L10 AuCu (space group P4/mmm), (110) surface, 16.0 Å film / DFT-LDA / mean density of states in a window of roughly ±0.2 eV centred on EF 0.319 states/eV per atom
Ge1 Si6 Sn5 (space group Cm) / r²SCAN (remark: doubtful: it includes the strain energy of another functional's geometry) / formation energy referenced to the Cm phases of SiGe and SiSn -7.924 meV per atom
Ge2 Ni2 Pd3 Si1 V1 (space group Pm) / GGA-PBEsol / mean density of states in a window of roughly ±0.4 eV centred on EF 0.692 states/eV per atom / DOS spin polarization near EF -1.88 % / maximum atom-resolved spin moment 1.002 Bohr magnetons / formation energy referenced to the Amm2 phases of VPd3Ni2Si3 and VPd3Ni2Ge3 -0.931 meV per atom
HfPtSe4 (space group C2/m), sheet, 2 layers / HSE06@PBE / electron affinity (EA) 4.57 eV
Fe2 N1 Ni1 O1 (space group I4mm), (110) surface, 4.0 Å thick film / GGA-PBE / surface formation energy 0.76 J m⁻²
intermetallic CuAl3 (space group C2/m), (010) surface, 6.9 Å thick film / EAM (force field) / surface formation energy 1.24 J m⁻²
TbAl4 (space group Imma) / PET-OMat-S (machine-learned potential) / volume 19.2 Å³ per atom
Ge7 S1 Si8 (space group R3m), dopants on mutually distant sites / GGA-PBEsol / lattice constant a 7.901 Å / c 38.06 Å / shortest S–S distance 4.657 Å
Al2 Cd1 Ga2 O8 Zn1 (space group C2/m) / GGA-PBE / mean interatomic distance between gallium and its 4 nearest neighbouring atoms 2.029 Å / mean interatomic distance between aluminum and its 4 nearest neighbouring atoms 1.834 Å
monoclinic yttrium oxide (space group C2/m) / GGA-PBE / lattice constant a 14.06 Å / lattice parameter b 3.502 Å / c 8.656 Å [experiment: a = 13.892, b = 3.494, c = 8.614 Å (synchrotron powder XRD, on the paper's own axes)]
silicon (Si) (space group R-3m), Sb_Si, biaxial ε∥ = -2.4% on (111), doping level 1/32 / GGA-PBE / substitution energy E_sub 1.27 eV
gallium aluminum oxide GaAl3O6 (space group R3) / SevenNet-l3i5 (machine-learned potential) / formation enthalpy -2.71 eV atom⁻¹
CuAl4 (space group Immm), (001) surface, 14.0 Å film / DFT-LDA (remark: doubtful: it includes the strain energy of another functional's geometry) / surface formation energy 1.06 J m⁻²
HfTiSi4 (space group F222), (110) surface, 4.3 Å film / r²SCAN / theoretical energy band gap 0.00 eV
Al3 As3 Bi1 Ga1 (space group R3m), V_Al^0 (next to 1 As and 3 Bi), 32-atom supercell, elemental reference states / WC (remark: doubtful: it includes the strain energy of another functional's geometry) / E_f 0.56 eV
LaPtSi3 (space group Fmm2) / CHGNet 0.3.0 (machine-learned potential) / volume 18.5 Å³ per atom